DFT results

tetragonal zinc phosphide, temperature: 300 by Boltzmann equation in PET-MAD, on a structure that the potential relaxed and DFT didn't => average phonon thermal conductivity at 300 K from Boltzmann transport with an ML potential 0.76 W/m·K, lattice thermal conductivity along the most conductive direction at 300 K from the Boltzmann transport equation with a machine-learned potential 0.83 W/m·K, κ_L along the lowest-κ direction at 300 K (MLIP, BTE) 0.61 W/m·K, max-to-min anisotropy ratio of the phonon thermal conductivity at 300 K from BTE calculations with a machine-learned force field 1.35, directionally averaged lattice thermal conductivity κ_L of the isotopically pure crystal at 300 K from the phonon BTE with an ML potential 0.76 W/m·K, average phonon linewidth as a percentage of frequency at 300 K from a BTE calculation with a machine learning potential (MLP) 7.36 %
ordered Rb0.75Li0.25Br [R-3c, No. 167] by r2SCAN+rVV10 => calculated energy gap 4.64 eV
Ni6TiO8 [Fm-3m] by r2SCAN+U+rVV10 => net magnetic moment μ 0.00 Bohr magnetons per atom
(10-11)-oriented Li5Ag4Sb3 surface [P3m1, No. 156] by r²SCAN => γ_surf 0.48 J m⁻²
ZnTiMoO6 [R3, No. 146], gap: own, wavelength: 532, thickness: 500 by r²SCAN => calculated optical absorption edge minus bandgap 0.04 eV, calculated Kane energy E_P of the lowest direct interband transition 0.15 eV, refractive index at 532 nm 2.39, Δn(532 nm) 0.324
(001)-oriented TaCu3Po4 surface [Fmm2, No. 42] by r²SCAN (remark: may be polar) => γ_surf 0.19 J m⁻²
K2InAlSn4 [Cc, No. 9], temperature: 900, bands: hse06, carriers: electrons, doping: 19 by strained cells' stresses (r2SCAN+rVV10) => longitudinal modulus C_L as entered in AMSET 75 GPa
Ge4S5 [P-3m1] by r2SCAN+rVV10 => crystallographic density D_x 4.26 g/cm³, ΔE vs. competing phases 111 meV per atom, atomization energy per atom 3.74 eV per atom, D(E_F) 0.29 per eV per atom
(10-13)-oriented CdI surface [P-3m1, No. 164] by r2SCAN+rVV10 (remark: perhaps lowered by a distortion) => γ_surf 0.22 J m⁻²
ZnGa2SnN4 [I-42m], temperature: 300 by r²SCAN => c-axis lattice thermal conductivity at 300 K from the Boltzmann transport equation with r2SCAN 73.01 W/m·K, relative increase in r²SCAN κ_lat at T = 300 K on removing phonon-isotope scattering 16.3 %
AgThNTe [P4/nmm], gap: HSE06, wavelength: 795, thickness: 500 by r²SCAN => calculated Kane energy E_P of the lowest direct interband transition 4.50 eV
beryllium diphosphide [Pna21, No. 33] by r²SCAN => crystallographic density D_x 2.39 g/cm³, ΔE vs. competing phases 24 meV per atom, atomization energy per atom 3.90 eV per atom; vs measured: BeP2 (phase not stated): density 2.49 g/cm³
(105)-oriented IST surface [Immm, No. 71] by r2SCAN+rVV10 => work function Φ 4.52 eV
SiAsS [Pnma] by r²SCAN => heat of formation -0.34 eV per atom
TiSi2N4 [P63/mmc, No. 194] by Meep, on r2SCAN with the gap of HSE06 => extinction ratio of the wire grid at 193 nm 35.6 dB, TM transmittance of the wire-grid polarizer at 193 nm 17 %
MoO3 [I4/m] by r2SCAN+U => V/N 13.2 Å^3/atom; vs measured: MoO3 (Pnma): volume 12.68 Å³/atom (293 K, diffraction)
MgZn2N2 [P-3m1] by strained cells' levels (r2SCAN, without spin-orbit coupling) => deformation potential Ξ of the conduction band 3.8 eV
(2-1-12)-oriented CaTiTeO6 surface [P312, No. 149] by r²SCAN => γ_surf 1.00 J m⁻²
bismuth phosphide [Pnma, No. 62] by HSE06+D3 => V/N 23.4 Å^3/atom
MgBeSiO4 [Pnma, No. 62] by r²SCAN => ε(0) 8.2
Mg5Ag2Sb4 [P-42m, No. 111] by r²SCAN => V/N 26.7 Å^3/atom
NiAlSi [Cmce, No. 64] by r²SCAN => elastic shear modulus 80 GPa, E-modulus 197 GPa
AlSnGeSb [R3m, No. 160] by r2SCAN+rVV10 => bulk modulus 57 GPa
Be2PN3 [Cmc21, No. 36], temperature: 300 by r²SCAN => max. principal κ_L (300 K, BTE, r2SCAN) 136.38 W/m·K, isotope-pure κ_ph at T = 300 K, averaged over directions (BTE, r2SCAN) 115.28 W/m·K, r2SCAN BTE 4ph share of heat-carrying phonon scattering at T = 300 K 2.8 %, phonon mean free path at 50% cumulative lattice thermal conductivity at 300 K (BTE, r2SCAN) 135.5 nm, r2SCAN-BTE κ_l ∥ a at 300 K 97.76 W/m·K, κ_ph(300 K) parallel to b from the Peierls–Boltzmann equation at the r²SCAN level 111.07 W/m·K
YPSe4 [P-1] by G₀W₀@r2SCAN => n-type Fermi surface complexity factor N_v*K* from G0W0 2.3, m_e* (G0W0, lightest direction) 0.53 m₀, electron effective mass m* from one-shot GW along the axis of largest mass 2.70 m₀, assured N_v*K* for electrons from one-shot GW 2.3, assured electron density-of-states effective mass (G0W0) 1.39 m₀
Ca2TiNbO6 [R3, No. 146] by r²SCAN => heat of formation -3.19 eV per atom
ZrNbC [P4/nmm] by GGA-PBEsol => elastic shear modulus 84 GPa, E-modulus 221 GPa
ZnSiAs2 [P-4m2] by G₀W₀@r2SCAN, with spin-orbit coupling where it matters, averaged at 300 K, over all directions => G₀W₀ mean hole effective mass m_h* 0.31 m₀
ZnBe2Se3 [Cc, No. 9], temperature: 300, grain: 20 by r2SCAN+rVV10 => max. principal κ_L (300 K, BTE, r2SCAN) 20.97 W/m·K, isotope-pure κ_ph at T = 300 K, averaged over directions (BTE, r2SCAN) 21.40 W/m·K, r2SCAN BTE 4ph share of heat-carrying phonon scattering at T = 300 K 6.1 %, phonon mean free path at 50% cumulative lattice thermal conductivity at 300 K (BTE, r2SCAN) 206.3 nm, r2SCAN-BTE κ_l ∥ a at 300 K 20.14 W/m·K, κ_ph(300 K) parallel to b from the Peierls–Boltzmann equation at the r²SCAN level 18.11 W/m·K
Sr2Ge3O8 [P-3, No. 147] by r²SCAN => crystallographic density D_x 4.62 g/cm³, atomization energy per atom 5.18 eV per atom
Y2MnTe7 [Cmmm, No. 65] by r2SCAN+rVV10 => V/N 29.2 Å^3/atom
ScMg3B8 [Fmmm] by phonons alone in r2SCAN, at 300 K => r2SCAN electron mean free path at 300 K 8.4 nm